Computed values

We ran GGA-PBEsol on CrPt₄Ru (Amm2) and found that its volume is 14 Å³ per atom.

When BiLa₃Te₂ (C2/m) is calculated with HISS, the volume is 35 Å³ per atom.

We ran HISS on a (11-20)-oriented surface of CuGaZr (P-6m2) (8.3 Å film) (remark: doubtful: the cells may differ in a second way, such as a distortion that only some of them made, so their differences needn't come from the stated change) and found that its work function is 4.4 eV.

We ran rVV10 on the point defect Cr_Ta in HfSe₂TaTe₂ (Cm) (25% Cr) and found that its density of states within about 0.4 eV of the Fermi level is 0.408 states/eV per atom, its spin polarisation near the Fermi level is 0.13 %, its net spin moment of the cell is 2.715 μB and its largest spin moment on one atom is 2.820 μB.

When BiCu₄Mg (F-43m) is calculated with SG4 (remark: doubtful), the density of states within about 0.4 eV of the Fermi level is 0.339 states/eV per atom.

We ran HSE06 hybrid DFT on Hf₂Ir₃Ru₃Sc₃Zr (Imm2) and found that its formation energy is -1.1 eV per atom.

We ran DFT-LDA on the point defect Ge_Bi in AlBiO₃ (P4mm) (1 in 8) (remark: doubtful) and found that its computed widest gap near the Fermi level is 0.733 eV.

We ran SevenNet-0 (machine-learned potential) on a (0001)-oriented surface of CuGe₄Ni₂ (R-3m) (16.2 Å film) and found that its surface energy is 0.6 J/m².

When a (101)-oriented surface of Fe₄Mo (I4/mmm) (8.4 Å film) is calculated with GGA-PBEsol, the computed band gap is 0.0 eV.

When AgAuCaGeS₂Se₂ (C2) is calculated with TM (remark: doubtful: it includes the strain energy of another functional's geometry), the energy of mixing from CaAu2GeS2Se2 and CaAg2GeS2Se2 in the C2 structure is 8.477 meV/atom.

We ran SevenNet-l3i5 (machine-learned potential) on BaCrS₃ (P6₃/mmc) and found that its lowest optical phonon at the zone centre (negative if imaginary) is -35.70 cm⁻¹.

When As₄Cd₂GeSn (C2) is calculated with vdW-DF-cx (remark: doubtful: it includes the strain energy of another functional's geometry), the energy of mixing from CdSnAs2 and CdGeAs2 in the I-42d structure is 2.488 meV/atom.

When the point defect I_Se (next to 5 Ba and 1 Ca) in Ba₃CaSe₄ (Cmmm) (1 in 16) is calculated with GGA-PBEsol, the computed widest gap near the Fermi level is 1.768 eV and the computed gap between filled and empty levels is 0.000 eV.

When a (010)-oriented surface of Co₂NiPt₆ (Fmmm) (11.2 Å film) is calculated with r2SCAN+rVV10, the work function is 5.4 eV.

When the (110) surface of Fe2GeSi (P4/mmm) (9.9 Å film) is calculated with HSE06 hybrid DFT (remark: doubtful: it includes the strain energy of another functional's geometry), the surface energy is 1.7 J/m².

When GeN₄Si (P2₁/c) is calculated with PET-OMat-S (machine-learned potential), the energy of mixing from SiN2 and GeN2 in the Pa-3 structure is 24.12 meV/atom.

We ran r2SCAN meta-GGA on the (100) surface of CaMgPt2Al (I-4m2) (6.1 Å film) (remark: doubtful) and found that its work function is 3.8 eV.

We ran GGA-PBEsol on the neutral point defect V_N (next to 4 Hf and 2 Y) in HfN₃Y₂ (I4/mmm) (30-atom cell, from the pure elements) and found that its formation energy is 3.6 eV.

When SbSnTe₃ (P2₁/m) is calculated with r2SCAN+rVV10, the volume is 32 Å³ per atom.

When the point defect Fe_Re in AgF₆Re (R-3) (1 in 4) is calculated with GGA-PBEsol, the substitution energy is 0.7 eV.

When a (10-10)-oriented surface of FeKMo₂O₈ (P-3m1) (4.9 Å film) is calculated with HSE12 (remark: doubtful: the cell's symmetry or starting geometry may have kept it from a lower structure), the computed band gap is 3.1 eV.

We ran HSE06 hybrid DFT on the (010) surface of HfZr3S6 (C2/m) (16.0 Å film) and found that its density of states within about 0.2 eV of the Fermi level is 0.307 states/eV per atom.

When a (10-10)-oriented surface of Ca₃In₃Pt₂ (P-62m) (6.4 Å film) is calculated with HSEsol, the work function is 3.0 eV.

Experimentally, Ge2Nb (P6422) has a band gap of 0 eV (a metal, no gap). We ran OFR2 on Ge₂Nb (P6₄22) and found that its computed band gap is 0.0 eV.

We ran PET-OMat-S (machine-learned potential) on AlInS₃ (R3c) and found that its volume is 20 Å³ per atom.

When Pb substituting for Ga in Ca2GaAl (Cmcm) (1 in 8) is calculated with r2SCAN meta-GGA, the substitution energy is 0.0 eV.

We ran HSE06 hybrid DFT on a (001)-oriented surface of Al₆CoGa₂ (Immm) (12.5 Å film) and found that its computed band gap is 0.0 eV.

When Ga substituting for In (11-fold site) in Au7In6Sn2 (R3) (1 in 12) is calculated with MACE-MPA-0 (machine-learned potential), the substitution energy is 0.0 eV.

We ran AM05 on the neutral point defect Rbᵢ in As₂GeRb₂ (Ibam) (30-atom cell, from the pure elements) (remark: doubtful: it includes the strain energy of another functional's geometry) and found that its formation energy is 1.0 eV.

When a neutral Al vacancy in Al2TeSe4 (I4/m) (28-atom cell) is calculated with r2SCAN meta-GGA, the mean outward shift of the defect site's first shell of neighbours is 0.082 Å and the largest shift of a host atom is 0.403 Å.

When HfCo6Zn5 (Cmmm) is calculated with GGA-PBEsol, the lattice constant a is 4.060 Å, the lattice constant b is 12.15 Å, the lattice constant c is 5.760 Å, the density is 10.04 g/cm³, the mean distance to the nearest neighbour is 2.447 Å and the shortest distance between two atoms is 2.429 Å.

When a (110)-oriented surface of Cu₅La₄Y (P4/mmm) (5.0 Å film) is calculated with HSEsol (remark: doubtful: it includes the strain energy of another functional's geometry), the surface energy is 0.9 J/m².